zirconium titanium tantalum silicide Zr<sub>3</sub>TiTa<sub>4</sub>Si<sub>4</sub> (I4mm, No. 107)
functional: hybrid DFT (HSE06)
cell volume per atom: 17.7 Å^3/atom

intermetallic NbV<sub>2</sub>Mn<sub>3</sub>Al<sub>6</sub> (Imm2, No. 44)
functional: SCAN+rVV10
cell volume per atom: 13.0 Å^3/atom

Cd<sub>2</sub>GeN<sub>4</sub>Si (I-4, No. 82)
functional: vdW-DF3-opt1
cell volume per atom: 12.5 Å^3/atom

intermetallic MgTaCu<sub>4</sub> (F-43m, No. 216)
functional: r2SCAN+SOC
cell volume per atom: 13.5 Å^3/atom

SrTiF6 (R-3m)
functional: hybrid DFT (HSE06)
cell volume per atom: 13.2 Å^3/atom

Cd<sub>5</sub>SSe<sub>2</sub>Te<sub>2</sub> (R3m, No. 160)
functional: DFT (PBEsol)
cell volume per atom: 23.6 Å^3/atom

intermetallic WMo<sub>2</sub>Co<sub>2</sub> (I4mm, No. 107)
functional: DFT (r2SCAN)
cell volume per atom: 13.7 Å^3/atom

sodium hydroselenide (NaHSe) (P2<sub>1</sub>/m, No. 11)
functional: hybrid DFT (HSE06)
cell volume per atom: 19.7 Å^3/atom

CFO<sub>3</sub>Rb<sub>3</sub> (P6<sub>3</sub>/m, No. 176)
functional: DFT (r2SCAN)
cell volume per atom: 18.5 Å^3/atom
experimental value: CFO3Rb3 (R-3c): volume 18.92 Å³/atom (diffraction)

GePb2Si2C4Sn (P1), -0.5% uniaxial strain along [001]
functional: DFT (r2SCAN)
cell volume per atom: 16.1 Å^3/atom

chalcopyrite magnesium germanium diarsenide
functional: DFT (r2SCAN)
cell volume per atom: 24.7 Å^3/atom

magnesium lanthanum rhodium silicide MgLaRhSi<sub>2</sub> (I-4m2, No. 119)
functional: r2SCAN+rVV10
cell volume per atom: 18.7 Å^3/atom